{"formula": "Cr6AgSe8", "sg": "No. 148", "xc": "PET-OMat-S (machine-learned potential)", "compression modulus [GPa]": 64}
{"formula": "MnFe3Ni12", "sg": "P4/mmm", "xc": "MEAM (force field)", "compression modulus [GPa]": 183}
{"formula": "Pb2FeH6", "sg": "Fm-3m", "xc": "DFT-LDA", "compression modulus [GPa]": 62}
{"formula": "Mg2FeIr4Ge3", "sg": "No. 115", "xc": "PET-OMat-S (machine-learned potential)", "compression modulus [GPa]": 144}
{"formula": "α-MoB2", "sg": "No. 191", "xc": "DFT (PBEsol)", "compression modulus [GPa]": 320, "observed": "bulk modulus 317 GPa (powder, synchrotron XRD in a diamond anvil cell to 32.1 GPa)"}
{"formula": "BaFe2Ga5", "sg": "No. 71", "xc": "SevenNet-0 (machine-learned potential)", "compression modulus [GPa]": 32}
{"formula": "KCd2InS4", "sg": "No. 121", "xc": "r2SCAN meta-GGA", "remark": "doubtful: it relaxed to a cell whose proportions differ from the given one's by over 8%", "compression modulus [GPa]": 33}
{"formula": "CsMg2Cd2As3", "sg": "No. 47", "xc": "PET-MAD-S 1.6+D3(BJ) (machine-learned potential)", "compression modulus [GPa]": 32}
{"formula": "LiRhSe2", "sg": "No. 164", "xc": "DFT (PBEsol)", "compression modulus [GPa]": 63}
{"formula": "SrMg2Ti2O7", "sg": "Cm", "case": "Cm order with 50% unlike pairs", "xc": "SevenNet-0 (machine-learned potential)", "compression modulus [GPa]": 130}
{"formula": "Sc6ZnS2", "sg": "No. 190", "xc": "PET-OMat-S (machine-learned potential)", "compression modulus [GPa]": 75}
{"formula": "Hg8SSe7", "sg": "No. 156", "xc": "SevenNet-0 (machine-learned potential)", "compression modulus [GPa]": 42}
{"formula": "IrCo7", "sg": "Fm-3m", "xc": "SevenNet-0 (machine-learned potential)", "compression modulus [GPa]": 166}
{"formula": "ZrNbCAs", "sg": "P-3m1", "case": "P-3m1 order with 15% unlike pairs", "xc": "PET-MAD-S 1.6 (machine-learned potential)", "compression modulus [GPa]": 169}
{"formula": "Ta2V3N5", "sg": "No. 187", "xc": "SevenNet-l3i5 (machine-learned potential)", "compression modulus [GPa]": 304}
{"formula": "Ir3Sn4", "sg": "No. 166", "xc": "MACE-MPA-0 (machine-learned potential)", "compression modulus [GPa]": 149}
{"formula": "Co4Pd3Ni3", "sg": "No. 156", "xc": "SevenNet-l3i5 (machine-learned potential)", "compression modulus [GPa]": 195}
{"formula": "GaIn3AlN5", "sg": "No. 160", "xc": "r2SCAN meta-GGA", "compression modulus [GPa]": 158}
{"formula": "SrIrIn", "sg": "No. 62", "xc": "DFT (PBEsol)", "compression modulus [GPa]": 81}
{"formula": "MnFe4Pt3Ni4", "sg": "Pmmm", "xc": "MACE-MPA-0 (machine-learned potential)", "compression modulus [GPa]": 186}
{"formula": "La6HfNbBi10", "sg": "No. 162", "xc": "PET-OMAD-S (machine-learned potential)", "compression modulus [GPa]": 53}
{"formula": "SnSi4C5", "sg": "No. 8", "xc": "PET-OMat-S (machine-learned potential)", "compression modulus [GPa]": 184}
{"formula": "Ti2Ni5", "sg": "No. 166", "xc": "MACE-MPA-0 (machine-learned potential)", "compression modulus [GPa]": 166}
{"formula": "CrBiS2", "sg": "No. 12", "xc": "DFT (PBEsol)", "remark": "doubtful: it relaxed to a cell whose proportions differ from the given one's by over 8%", "compression modulus [GPa]": 79}
{"formula": "Ru2PdNiSiGe3", "sg": "No. 1", "case": "P1 order with 50% unlike pairs", "xc": "DFT (PBEsol)", "compression modulus [GPa]": 179}
{"formula": "Ag5Cu2", "sg": "No. 139", "xc": "DFT (PBEsol)", "compression modulus [GPa]": 130}
{"formula": "K2CuCoH6", "sg": "No. 164", "xc": "DFT (PBEsol)", "compression modulus [GPa]": 30}
{"formula": "C2H10N2OSe3W", "sg": "No. 14", "xc": "rVV10", "compression modulus [GPa]": 20}
{"formula": "CsZn4P3", "sg": "R-3m", "xc": "MACE-MPA-0 (machine-learned potential)", "compression modulus [GPa]": 40}
{"formula": "Ta5Mn2", "sg": "No. 12", "xc": "DFT (PBEsol)", "compression modulus [GPa]": 231}
{"formula": "Co5CuIn6", "sg": "No. 65", "xc": "SevenNet-0 (machine-learned potential)", "compression modulus [GPa]": 123}
{"formula": "InSe", "sg": "P63mc", "xc": "PET-OMat-S+D3(BJ) (machine-learned potential)", "compression modulus [GPa]": 28, "observed": "InSe (γ, R3m): bulk modulus 24 GPa (single crystal, single-crystal XRD)"}